Computed values

CaMgTe2 (space group No. 166) was studied in GGA-PBEsol, where its volume equals 28.4 A^3/atom.
Within DFT-LDA, LiYS2 (space group No. 141) ((001)-plane biaxial strain: -1.6%) is found to have a volume of 18.8 A^3/atom.
RhSn2 (space group No. 140) was studied in PET-OMAD-S (machine-learned potential), where its volume equals 19.3 A^3/atom. Experiment gives it a volume of 19.37 Å³/atom (diffraction).
RbO2Cl (space group No. 63) was studied in SevenNet-0 (machine-learned potential) (remark: doubtful: it relaxed to a cell whose proportions differ from the given one's by over 8%), where its volume equals 22.2 A^3/atom.
Within PET-MAD-S 1.6 (machine-learned potential), AlB2PAs2 (space group No. 44) (pressure: 15 GPa) is found to have a volume of 14.1 A^3/atom.
Within MACE-MPA-0+D3(BJ) (machine-learned potential), SrCaNI (space group No. 164) is found to have a volume of 24.2 A^3/atom.
Within HSE, Cs2AgRhH6 (space group No. 164) is found to have a volume of 18.5 A^3/atom.
Within AM05, B-type Lu2O3 is found to have a volume of 12.8 A^3/atom. As measured, Lu2O3 (I213) has a volume of 14.02 Å³/atom (diffraction).